{"formula": "Fe3Ni3P2", "sg": "#5", "xc": "GGA-PBE", "net magnetic moment μ [Bohr magnetons per atom]": 0.80}
{"formula": "FeCoNi", "sg": "#38", "xc": "GGA-PBE", "net magnetic moment μ [Bohr magnetons per atom]": 1.57, "experiment": "Fe0.3333Co0.3333Ni0.3333 (alloy, Fm-3m): saturation moment per atom = 1.7 μB (5 K, SQUID magnetometry)"}